stephanite (Ag5SbS4), on the r2SCAN structure by PBE0 => calculated bandgap 2.21 eV; vs expt.: band gap = 1.62 eV (stephanite, powder, diffuse reflectance spectroscopy)